Simulation summary

HISS run on CsClF (space group I4/mmm), (110) surface, 12.0 Å film finished: computed smallest direct gap = 5.835 eV
r²SCAN run on tetragonal BaO2 (space group I4/mmm), (100) surface, 20.8 Å film finished: computed smallest direct gap = 2.347 eV
HISS run on Mg2PbS3 (space group P-3m1), (11-20) slab, 9.5 Å film finished: computed smallest direct gap = 1.744 eV
HSE06 run on GaAl3P2As2 (space group P3m1) finished: computed smallest direct gap = 2.148 eV
HSE06 run on post-perovskite magnesium metagermanate, (110) slab, 8.1 Å film finished: computed smallest direct gap = 3.787 eV; vs experiment: bulk MgGeO3 (Pbca): optical gap 5.68 eV (polycrystal, 295 K, diffuse reflectance)
v2-sregTM run on CuSbSe (space group Pmn21), (100) surface, 3.8 Å film finished: computed smallest direct gap = 0.658 eV
r²SCAN+D3(BJ)-ATM run on ordered Hf0.2Zr0.8Se2 (space group C2/m), free-standing 2D crystal, 1 layer finished: computed smallest direct gap = 0.901 eV
r²SCAN run on BeZn2S3 (space group Imm2), (010) slab, 16.5 Å film finished: computed smallest direct gap = 3.491 eV